RuCo2AgAl4 [R-3m], Ni substituting for Co, 1 in 8 / DFT-PBEsol / cell length a 4.171 Å / lattice parameter c 20.58 Å / average distance from the impurity site to the 14 nearest atoms 2.738 Å / relative change in mean atomic volume 0.182 %
Ta₅NbN₆ [No. 189] / DFT-r2SCAN / cell length a 5.211 Å / lattice parameter c 5.822 Å
Ca₃PbF₈ [No. 65], substitutional Cl on the F site (next to 3 Ca, 6 F and 1 Pb), 1 in 16 / DFT-PBE / cell length a 8.231 Å / length of lattice vector b 11.63 Å / lattice parameter c 4.010 Å / average distance from the impurity site to the 10 nearest atoms 2.909 Å / relative change in mean atomic volume 6.765 %
InGaAl₂P₄ [No. 160], substitutional Pb on the Al site (site 1 of 2), 1 in 8 / DFT-PBEsol / cell length a 3.967 Å / lattice parameter c 38.89 Å / average distance from the impurity site to the 4 nearest atoms 2.639 Å / relative change in mean atomic volume 2.516 %
CdI2-type stannic selenide / PBE+D3(BJ) / cell length a 3.841 Å / lattice parameter c 6.010 Å / volumetric mass density 5.981 g cm⁻³ / ⟨dNN⟩ 2.731 Å / average interlayer distance d 6.010 Å [lab value: a = 3.811, c = 6.137 Å (powder X-ray diffraction), density 6.01 g/cm³ (trigonal)]
In₃AlP₄ [No. 111], substitutional Se on the P site, under -2.4% of biaxial strain in the (001) plane, 6.25% Se / DFT-PBEsol / cell length a 5.655 Å / lattice parameter c 5.963 Å / average distance from the impurity site to the 4 nearest atoms 2.650 Å / relative change in mean atomic volume 1.134 %
Hf₄CN₂ [No. 119] / DFT-r2SCAN / cell length a 4.547 Å / lattice parameter c 9.178 Å
GeSi₂N₄ [No. 6] / DFT-PBE / cell length a 7.785 Å / length of lattice vector b 2.984 Å / lattice parameter c 7.814 Å
PtSSe, substitutional P on the S site in a sheet, 1 in 12 / DFT-PBEsol / cell length a 3.623 Å / separation of the outermost nuclei along the surface normal 2.570 Å / average distance from the impurity site to the 3 nearest atoms 2.342 Å / areal strain based on area per atom 0.451 %
GeCrTe3, sheet / DFT-PBE / cell length a 6.900 Å / separation of the outermost nuclei along the surface normal 3.437 Å
MgSnO₂ [No. 6] / rev-vdW-DF2 / cell length a 6.587 Å / length of lattice vector b 4.092 Å / lattice parameter c 7.113 Å
In₃Ga₂AlSb₆ [No. 156], substitutional Mg on the In site (site 3 of 3), 1 in 9 / DFT-r2SCAN / cell length a 4.474 Å / lattice parameter c 22.13 Å / average distance from the impurity site to the 4 nearest atoms 2.756 Å / relative change in mean atomic volume -0.635 %
Ge7Si [C2/m], Sb substituting for Ge (site 3 of 5), 3.57% Sb / DFT-PBEsol / cell length a 11.37 Å / length of lattice vector b 8.082 Å / lattice parameter c 8.058 Å / average distance from the impurity site to the 4 nearest atoms 2.644 Å / relative change in mean atomic volume 2.643 %
LiAg₇ [No. 225] / DFT (LDA) / cell length a 7.963 Å
Ge2SiN4 [Cc] / DFT-PBEsol / cell length a 6.728 Å / length of lattice vector b 9.448 Å / lattice parameter c 5.787 Å
InGaAlN₃ [No. 156] / DFT-PBEsol / cell length a 3.266 Å / lattice parameter c 16.09 Å